Formula & Space group & System & Method & Remark & Result & experiment \\
\hline
Ba$_{2}$PdAuAl$_{4}$ & Amm2 & neutral v$_{\mathrm{Au}}$ defect, 32-atom host supercell, chemical potentials taken from the elemental phases & MS0 & doubtful: it includes the strain energy of another functional's geometry & E$_{form}$ 2.83 eV & - \\
Ca$_{3}$SiO & Imma & - & LMBJ & - & calculated largest gap near E$_{F}$ 0.448 eV; calculated highest occupied to lowest unoccupied eigenvalue gap 0.448 eV & band gap 0.87 eV (powder, diffuse reflectance) \\
NbS$_{2}$Br$_{2}$ & - & I$_{\mathrm{Br}}$ defect in a sheet, 1 in every 12 substituted & HSE06 & - & CBM depth below vacuum 3.64 eV & - \\
TaCu$_{5}$ & - & (101)-cut slab, film thickness ca. 10 Å, Miller indices {301} in the underlying tetragonal lattice, Pt substitution at the outermost Cu positions & rev-vdW-DF2 & - & calculated bandgap 0.00 eV & - \\
MgCdSeTe & R3m & - & HISS+SOC & - & calculated bandgap 1.83 eV & - \\
MnFe$_{2}$Ge & - & (110)-cut slab, film thickness ~8 Å & PBEsol+DMFT & - & largest screened d-shell local moment in the paramagnetic phase 3.008 Bohr magnetons; largest unscreened (instantaneous) d-shell local moment 3.299 Bohr magnetons & - \\
TaNb2W8 & C2/m & - & r2SCAN+rVV10 & - & D(E) averaged from about 0.4 eV below to about 0.4 eV above E$_{F}$ 0.409 states/eV per atom & - \\
MnFeNi2 & R3m & - & MEAM (force field) & - & V/N 11.5 Å^3/atom & - \\
In$_{2}$Ga$_{2}$AsSb$_{3}$ & Amm2 & neutral As$_{\mathrm{Sb}}$ defect (site 1 of 2), 32-atom host supercell, chemical potentials taken from the elemental phases & SevenNet-l3i5 (machine-learned potential) & - & E$_{form}$ -0.32 eV & - \\
WSi(101) & P4/nmm & 11.0 Å thin film & PBEsol & - & surface energy σ 2.87 J/m2 & - \\
Sr$_{3}$Al$_{2}$SnO$_{9}$ & P-3m1 & - & MACE-MPA-0 (machine-learned potential) & - & E$_{form}$ -2.62 eV per atom & - \\
Zr2Cu2GeSiP2 & P-4m2 & W substituting for Zr, 1 in 8 & HSE06 & - & D(E) averaged from about 0.4 eV below to about 0.4 eV above E$_{F}$ 0.217 states/eV per atom & - \\
HfZr$_{2}$C$_{3}$(10-10) & P-3m1 & 8.5 Å thin film & r2SCAN & - & average nearest-neighbor distance ⟨d$_{NN}$⟩ 2.189 Å; distance between the top and bottom atomic planes of the slab 7.250 Å; minimum nearest-neighbour distance 2.137 Å & - \\
Cd8Te3Se4S & Cm & - & PBEsol & - & hole eff. mass (directional harmonic avg.) 0.157 m_0; mixing energy relative to Cd$_{2}$SeS and Cd$_{2}$TeSe in the Pmc21 structure 10.55 meV atom⁻¹ & - \\
MgZn$_{6}$O$_{7}$ & R3m & neutral v$_{\mathrm{Zn}}$ defect (site 5 of 6), 42-atom host supercell, chemical potentials taken from the elemental phases & MACE-MPA-0+D3(BJ) (machine-learned potential) & - & E$_{form}$ 4.99 eV & - \\
CaCu$_{2}$Zn$_{2}$ & I4/mmm & - & r2SCAN & - & unit-cell parameter a 4.147 Å; lattice parameter c 20.16 Å & - \\